Calculated properties

MgZnHf₂O₆ [R3]; r2SCAN; Hill shear modulus 65.90 GPa; E_VRH 174.7 GPa; elastic constant C11 308.6 GPa; elastic constant C12 152.4 GPa; elastic constant C13 91.66 GPa
K₂MnPI [Ima2]; MACE-MPA-0 (machine-learned potential) (remark: not the ground state); compression modulus 18 GPa
copper(II) tungstate [P1̄], uniaxial [010] strain of +1%, laterally clamped; PBE; largest single-site spin moment (m_max) 0.610 μ_B; ΔE vs. the undeformed cell 0.659 meV/atom; uniaxial stress (+ tensile, − compressive) 2.236 GPa; vs expt.: unstrained CuWO4 (P-1): ordered moment = 0.67 μB (for Cu)
rutile GeO2 [P42/mnm], -3.6% uniaxial strain along [001]; PBEsol; theoretical band gap 1.96 eV; vs expt.: unstrained GeO2 (rutile, P42/mnm): band gap = 4.68 eV
Rb4GaVF12 [P-3m1], -3% uniaxial strain along [0001]; PBEsol; cell volume per atom 16.7 Å3/atom
HfTiCr₂N₄ [P2/m]; WC; net spin moment 0.51 Bohr magnetons per atom
NaMnIrO4 [P4322]; PBE+U; largest single-site spin moment (m_max) 4.420 μ_B
ZrOSe [F4̄3m]; GW (G0W0@PBE); theoretical lowest direct bandgap 1.635 eV
LiSrGaP₂ [I4̄m2], uniaxial [110] strain of +2%, laterally clamped; SevenNet-l3i5 (machine-learned potential); lowest zone-center optical phonon frequency (negative if imaginary) 28.36 cm^-1
tin(II) sulfide, 2D form, under an in-plane biaxial strain of -0.75%; PBEsol; electron affinity (EA) 3.20 eV
Ti3SnSe8, sheet; LDA (remark: doubtful); work function 5.68 eV
FeVSe2Te2, sheet; MS2; theoretical band gap 0.00 eV
InAl₂N₃ [P3m1], biaxially strained by -4.5% in the (0001) plane; PBE0@PBE; theoretical lowest direct bandgap 2.671 eV
PbZr₃O₄F₆ [Fm3̄m], at 12 GPa; r2SCAN+rVV10; CBM effective mass 1.08 mₑ
AuNiO₂ [P4̄m2], under uniaxial strain of +1.2% in the [110] direction; PBEsol; cell volume per atom 11.8 Å3/atom
Li₂ScTa [Pmm2]; r2SCAN (remark: doubtful: the average over energy may be far from the value at the Fermi level itself, and can even change the other way); N(E) within ~0.2 eV of EF 0.695 states/eV per atom
CdZnPt₂F₁₂ [P1̄], biaxially strained by -4.5% in the (001) plane, cell otherwise fixed; HSE06@PBE; theoretical band gap 4.26 eV
Th₂BiN₂ [I4/mmm]; r2SCAN; E_form -1.73 eV atom⁻¹
CdCu₂O₃ [P3m1], biaxially strained by -0.8% in the (0001) plane; PBEsol; lattice constant a 3.243 Å; unit cell dimension c 16.43 Å; D_calc 6.383 g/cm³; mean nearest-neighbor separation 1.985 Å; distance from oxygen to the closest atom in its first coordination shell 1.904 Å; longest O bond length in the first coordination shell 2.189 Å
WMoS₂Se₂ [Cm], applied [010]–[001] shear of +3.6%; r2SCAN+D3(BJ); theoretical band gap 0.98 eV; vs expt.: WMoS2Se2 (alloy, P63/mmc): optical gap = 1.74 eV (nanostructure, UV-Vis absorbance)
Cr₂Nb₄Ge₅ [Ibam]; PBE; lattice constant a 8.048 Å; b-axis length 16.81 Å; unit cell dimension c 5.095 Å
CuZr [Pm3̄m]; HSE06 (remark: doubtful); net spin moment 0.40 Bohr magnetons per atom
ordered Mg₀.₁₂₅Zn₀.₈₇₅S [P3m1]; LDA; E_form -0.96 eV atom⁻¹
BaSrZr2O6 [Amm2]; PBE0@PBE; theoretical lowest direct bandgap 6.161 eV